Simulation summary

* hexagonal GaCuLa (space group No. 194): DFT-r2SCAN (remark: doubtful: it relaxed to a cell whose proportions differ from the given one's by over 8%; without LO-TO splitting) highest phonon wavenumber at q = 0 (without LO–TO splitting) 191 cm^-1
* tetragonal AlCo₈ (space group No. 139): DFT-PBEsol mean density of states in a window of roughly ±0.2 eV centred on E_F 0.997 states/eV per atom, near-E_F spin polarization -59.23 %, maximum spin magnetic moment on a single atom 1.442 Bohr magnetons
* CdPb2ZnO4 (space group Imm2): DFT-r2SCAN CBM effective mass 0.31 m_e
* γ′-Co₃Ti, under biaxial strain of -3% in the (110) plane: PET-OMat-S (machine-learned potential) atomic volume 11.0 Å³ per atom; vs observed: unstrained Co3Ti (Pm-3m): volume = 11.38 Å³/atom (diffraction)
* tetragonal AlAgS₂ (space group No. 115): DFT-r2SCAN theoretical E_g 1.99 eV; vs observed: AlAgS2 (chalcopyrite, I-42d): band gap = 3.13 eV
* trigonal W₄Ta₅ (space group No. 164), at the lattice parameters of Cr₅W₄: DFT-PBEsol mean nearest-neighbour distance 2.557 Å, average nearest-neighbor distance at the 8-coordinate Ta site 2.586 Å
* trigonal Al₂In₂SbAs₃ (space group No. 156): GAM bulk modulus K 45 GPa
* ZrTaCoSi2 (space group I-4m2): DFT-r2SCAN mass density 8.106 g/cm^3, mean nearest-neighbour distance 2.499 Å, cell parameter a 3.802 Å, unit cell dimension c 10.97 Å, average nearest-neighbor distance at the 8-coordinate Ta site 2.584 Å
* tetragonal Al₃CuAs₂Se₂ (space group No. 115): DFT (LDA) orientationally averaged effective hole mass (harmonic average) 0.335 m_e
* triclinic Cu₂PbSr₃O₆ (space group No. 2), P1̄-ordered, unlike-pair fraction 44%: DFT-PBEsol mass density 6.688 g/cm^3, mean nearest-neighbour distance 2.120 Å, cell parameter a 6.799 Å, b-axis lattice constant 7.003 Å, unit cell dimension c 7.839 Å
* Fe6AlGaSi4 (space group P6/mmm): DFT-PBEsol formation energy per atom -0.39 eV/atom
* tetragonal Ni₂B (space group No. 140): DFT-r2SCAN cell parameter a 4.929 Å, unit cell dimension c 4.214 Å, mass density 8.318 g/cm^3, mean nearest-neighbour distance 2.111 Å, shortest B–X distance (X in the first shell) 2.107 Å, d_max from B to its first coordination shell 2.113 Å; vs observed: a = 4.991, c = 4.247 Å (C16), density = 7.9 g/cm³ (CuAl2 type)